DFT results

When carbon dioxide (CO2) (Cmce) (under 0.5 GPa) is calculated with r2SCAN+rVV10, the calculated minimum direct band gap is 7.900 eV.

When Mo3Se4Te2 (P3m1) (under 3 GPa) is calculated with GW (G0W0@r2SCAN), the calculated minimum direct band gap is 1.300 eV.

When KNaPH (P3m1) is calculated with hybrid DFT (HSE06), the calculated minimum direct band gap is 2.173 eV and the directional harmonic mean hole mass ⟨1/m_h*⟩⁻¹ is 0.976 m0.

When calcium thioaluminate (CaAl2S4) (I422) is calculated with GW (G0W0@r2SCAN), the calculated minimum direct band gap is 5.621 eV. In experiments on CaAl2S4 (Fddd), the band gap is 4.83 eV (single crystal, 13 K, optical absorption).

When C3H7PO2 (P-1) is calculated with HSE06+D3, the calculated minimum direct band gap is 5.731 eV.

We ran hybrid DFT (HSE06) on Sn9Ge3Si8 (C2) (under uniaxial strain of -1% in the [001] direction) and found that its calculated minimum direct band gap is 0.437 eV.

When TiSn3S6Se2 (C2) is calculated with hybrid DFT (HSE06), the calculated minimum direct band gap is 0.821 eV.

When C5H12Cl2N4OZn (P-1) is calculated with DD-PBE0, the calculated minimum direct band gap is 7.841 eV.